When B2 RuTi is calculated with LDA (remark: without LO-TO splitting), the ω_max(Γ) is 234 cm⁻¹. We ran PET-OMat-S (machine-learned potential) on Nb2P4TaW [Pmm2, #25] and found that its frequency of the lowest Γ-point optical mode (negative values denote imaginary frequencies) is 75.19 cm⁻¹. When GeMn2S4 [I-42m, #121] is calculated with PBEsol+SOC, the magnetic moment is 0.0 μ_B/atom. When Ni2Si2Ta [I4/mmm, #139] (on the lattice of HfNi2Si2) is calculated with MACE-MPA-0 (machine-learned potential), the frequency of the lowest Γ-point optical mode (negative values denote imaginary frequencies) is 63.63 cm⁻¹. When AlB2 [P6/mmm] (-0.5% uniaxial strain along [0001]) is calculated with GGA-PBEsol, the atomic volume is 8 Å3/atom. We ran r²SCAN+rVV10 on trirutile-type NiO6Ta2 and found that its magnetic moment is 0.2 μ_B/atom. Experimentally, CsNaS (P4/nmm) has a volume of 30.43 Å³/atom (diffraction). We ran GGA-PBEsol on CsNaS [R-3m] and found that its atomic volume is 33 Å3/atom. When LaNb2O8Y [I-4, #82] is calculated with r²SCAN+D3(BJ)-ATM, the formation energy from the elements is -3.5 eV/atom. When F8OW2 [C2/m, #12] is calculated with vdW-DF-C09, the atomic volume is 15 Å3/atom. We ran GGA-PBEsol on BiSbTe3 [P21/m, #11] and found that its atomic volume is 35 Å3/atom. We ran optB88-vdW on HfMoRhTa [P4mm, #99] and found that its average DOS within approximately ±0.2 eV of the Fermi level is 0.519 states/eV per atom. We ran GGA-PBEsol on RbKAuP [P21/m] (remark: doubtful) and found that its mean high-frequency relative permittivity is 6.965 and its n_avg (long-wavelength limit, mean over directions) is 2.639. We ran r²SCAN on GeSiO4 [Cmmm] (-3% biaxial strain in the (001) plane) and found that its distance from germanium to the furthest atom in its first coordination sphere is 1.856 angstrom and its out-of-plane strain normal to (001) is 1.891 %. As measured, SrAg4Sb2 (R-3m) has a volume of 23.19 Å³/atom (295 K, diffraction). We ran r²SCAN on SrAg4Sb2 [R-3m] and found that its atomic volume is 24 Å3/atom. We ran HSE03 on Sc4PSe3 [Pm-3m] (+2% biaxial strain in the (111) plane, other dimensions held) and found that its average DOS within approximately ±0.2 eV of the Fermi level is 0.516 states/eV per atom, its strain energy is 10.12 meV per atom and its average in-plane normal stress (+ tensile, − compressive) is 3.918 GPa. We ran GGA-PBEsol on ordered In0.25Ga0.5Al0.25 [Pmmm, #47] and found that its average DOS within approximately ±0.2 eV of the Fermi level is 0.405 states/eV per atom, its ⟨vF⟩ is 10.35 10⁵ m/s, its VRH shear modulus G is 9.83 GPa, its isotropic Young's modulus in the Voigt–Reuss–Hill (VRH) scheme is 27.84 GPa, its Drude ħω_p (rms average over x, y and z) is 9.880 eV and its direction-averaged ρλ is 6.795 10⁻¹⁶ Ω m². When ordered Ta2W0.5Mo0.5 [P4/mmm, #123] is calculated with GGA-PBEsol, the electrical resistivity at 300 K is 11 uOhm cm. When Ba2MgO6Se [Fm-3m, #225] is calculated with DD-RSH-CAM, the calculated bandgap is 4.2 eV. We ran r²SCAN on ordered GaP0.4As0.4Sb0.2 [R3m, #160] (+0.5% biaxial strain in the (10-10) plane) and found that its frequency of the lowest Γ-point optical mode (negative values denote imaginary frequencies) is 41.52 cm⁻¹. When Sc2CuZn3 [R-3m] is calculated with PET-OMat-S (machine-learned potential) (remark: without LO-TO splitting), the ω_max(Γ) is 255 cm⁻¹. When CuGe2Mg4Pt [P-6m2, #187] is calculated with GGA-PBEsol, the elastic stiffness constant C33 is 116.4 GPa, the elastic stiffness constant C44 is 36.91 GPa, the Poisson's ratio (Voigt–Reuss–Hill average) is 0.312, the polycrystalline longitudinal sound velocity is 4.553 km/s, the polycrystalline transverse sound velocity is 2.382 km/s and the ΘD (elastic) is 305.8 K. We ran GGA-PBEsol on BaIn2Te2Se2 [C2] (remark: doubtful) and found that its hole effective mass (harmonic mean over directions) is 0.798 m₀. We ran r²SCAN on MgCdPt2O6 [R3] (remark: without LO-TO splitting) and found that its ω_max(Γ) is 627 cm⁻¹. We ran r²SCAN on Ga2NSb [Pmc21] (-2.4% uniaxial strain along [100]) and found that its calculated bandgap is 0.0 eV.